Computed values

| Crystal | Symmetry | Case | Method | Remark | Result | experimental value |
|---|---|---|---|---|---|---|
| BaSrHf2O6 | Fm-3m | - | DFT-LDA | doubtful | directional harmonic mean hole mass ⟨1/mh*⟩⁻¹ 1.187 m_0 | - |
| tetragonal AgNi2VS4 | P-42m | +2% biaxial strain parallel to (001), zero out-of-plane strain | GGA-PBEsol | - | net spin moment 0.20 μ_B/atom | - |
| monoclinic Y4SiO8 | C2/m | at 1.5 GPa | GGA-PBEsol | doubtful | directional harmonic mean hole mass ⟨1/mh*⟩⁻¹ 3.866 m_0 | - |
| scheelite-type barium molybdate | I41/a | +3% biaxial strain parallel to (001), zero out-of-plane strain | HSE | - | average nearest-neighbour interatomic distance 1.938 Å; d_min(O–first shell) 1.766 Å; maximum distance from O to its first-shell neighbors 1.766 Å | - |
| monoclinic C2H2N6O4 | P21/c | at 4.5 GPa | r²SCAN+D3(BJ) | - | a-axis lattice constant 8.328 Å; b-axis length 7.442 Å; c-axis lattice parameter 9.307 Å; calculated density 2.244 g/cm3; average nearest-neighbour interatomic distance 1.219 Å; d_min(C–first shell) 1.083 Å | C2H2N6O4 (P21/c): a = 9.213, b = 7.761, c = 10.18 Å (single crystal, 293 K, single-crystal X-ray diffraction, on the paper's own axes) |
| orthorhombic Ni5SnAs2 | Immm | - | GGA-PBEsol | without LO-TO splitting | highest optical phonon frequency at Γ 292 cm-1 | - |
| monoclinic ordered Nb0.3Ta0.7 | C2/m | - | r²SCAN | - | calculated density 14.21 g/cm3; average nearest-neighbour interatomic distance 2.849 Å; a-axis lattice constant 14.02 Å; b-axis length 4.674 Å; c-axis lattice parameter 5.726 Å; cell angle beta (conventional cell) 105.7 deg | - |
| rhombohedral Sc4MnPd2Zn | R-3m | - | PET-OMat-S (machine-learned potential) | - | atomic volume 17.7 Å³/atom | - |
| monoclinic ordered Cd0.4Hg0.6S0.4Se0.6 | Cm | biaxially strained by -3.6% in the (100) plane | GGA-PBEsol | - | atomic volume 26.4 Å³/atom | - |
| hexagonal Mg7Tl | P-6m2 | - | HSE | doubtful: it includes the strain energy of another functional's geometry | ΔHf -0.02 eV atom⁻¹ | - |
| Sr2CuO2Cl2 | I4/mmm | +3% uniaxial strain along [110] | GGA-PBEsol | - | near-Fermi-level density of states (DOS, window half-width ≈ 0.2 eV) 0.133 states/eV per atom; strain energy Es 6.650 meV atom⁻¹; stress along the uniaxial loading direction (positive for tension) 4.184 GPa | - |
| triclinic C2H6N10O2 | P-1 | at 3 GPa | evGW0@r²SCAN | - | calculated band gap Eg 5.82 eV | - |
| orthorhombic Cs2Ca2H2Cl3F | Cmcm | - | GGA-PBEsol | - | ΔHf -1.88 eV atom⁻¹ | - |
| rhombohedral AuVS2 | R-3m | at 10 GPa | PBEsol+DMFT | - | largest paramagnetic-state d-shell local moment at long times 0.277 μ_B; largest instantaneous d-shell moment m_inst 1.845 μ_B; quasiparticle mass enhancement factor m*/mb 1.264 | - |
| trigonal Mn2Ni5Co | P3m1 | - | SevenNet-l3i5 (machine-learned potential) | - | G_Hill 95.79 GPa; E_VRH 258.4 GPa; elastic constant C11 438.3 GPa; elastic constant C12 247.4 GPa; elastic constant C13 191.6 GPa; elastic constant C33 430.2 GPa | - |
| orthorhombic WInO4 | Cmmm | - | GGA-PBEsol | without LO-TO splitting | highest optical phonon frequency at Γ 786 cm-1 | - |
| cubic NbCo2Pb | Fm-3m | - | SCAN | - | near-Fermi-level density of states (DOS, window half-width ≈ 0.2 eV) 0.330 states/eV per atom; mean Fermi velocity ⟨vF⟩ 3.512 10⁵ m/s; near-EF spin polarization 91.31 %; maximum local spin moment 1.459 μ_B | - |
| Mg3Y3RhCuZn | P-62c | - | GGA-PBEsol | - | atomic volume 20.8 Å³/atom | - |
| cubic NaBaZnBi | F-43m | - | GGA-PBEsol | doubtful | directional harmonic mean hole mass ⟨1/mh*⟩⁻¹ 0.164 m_0 | - |
| orthorhombic Zn6SSe2Te3 | Aem2 | - | r²SCAN | - | ΔHf -0.69 eV atom⁻¹ | - |
| monoclinic ordered RuNi3Si1.5Ge0.5 | Pm | biaxially strained by +0.5% in the (100) plane | r²SCAN | - | atomic volume 11.7 Å³/atom | - |
| trigonal ScInPbCl6 | P312 | - | GGA-PBEsol | without LO-TO splitting | highest optical phonon frequency at Γ 270 cm-1 | - |
| rhombohedral Pb2Hf7O16 | R-3 | applied [1-100]–[0001] shear of +1.8% | r²SCAN | - | strain energy Es 1.267 meV atom⁻¹; shearing stress 1.784 GPa | - |
| orthorhombic TaIr2Co | Ama2 | - | rMS-RPBEl | - | ΔHf -0.52 eV atom⁻¹ | - |